Calculated properties

- Cd2SnSiP4 (I-4): WC calculated minimum direct band gap 1.072 eV
- stishovite (SiO2) (P42/mnm): HSE06 calculated minimum direct band gap 7.771 eV, ΔE relative to Pa-3 -402.6 meV atom⁻¹ [experiment: optical gap 8.75 eV (single crystal, 290 K, optical absorption threshold)]
- Cu2InAlO4 (P2/m): PBEsol calculated minimum direct band gap 1.160 eV
- C8H6N2O2S4 (P-1): rSCAN calculated minimum direct band gap 1.450 eV
- Sb4TeSe3I4 (P3m1): TPSSh calculated minimum direct band gap 1.652 eV
- Ga4TaNb3O16 (C2), -3.6% uniaxial strain along [001]: GW (G₀W₀@r²SCAN) calculated minimum direct band gap 4.970 eV
- RbCuF6 (R-3m): optB88-vdW calculated minimum direct band gap 0.276 eV
- Sr3CaO4 (Cmmm): LDA calculated minimum direct band gap 3.173 eV
- hexagonal CdSe: PBE0-1/3 calculated minimum direct band gap 2.721 eV [experiment: band gap 1.74 eV (hexagonal)]
- CS2 (Cmce): HSE06+D3 calculated minimum direct band gap 4.269 eV, median optical transition energy E_med 5.285 eV
- C5H4N2O2 (P2_1/m), at 2 GPa: HISS calculated minimum direct band gap 4.887 eV, hole effective mass (harmonic mean over directions) 6.322 mₑ
- SnSeS (P-4m2): r²SCAN+D3(BJ) calculated minimum direct band gap 0.849 eV
- C16H28N2O2Hg (C2): RS-DDH (remark: doubtful: the k-mesh, or the interpolation on it, may be too coarse) calculated minimum direct band gap 6.545 eV
- C9H8BrNO (P-1), at 2 GPa: HSE06+D3(BJ) calculated minimum direct band gap 4.006 eV
- CsRb3Cd4O2S4 (P1), on the lattice of CsRb3Cd4O2Se4: GW (G₀W₀@r²SCAN) calculated minimum direct band gap 2.701 eV
- C3H3BrN2O3 (P21/m), +0.5% biaxial strain in the (100) plane: LDA calculated minimum direct band gap 3.135 eV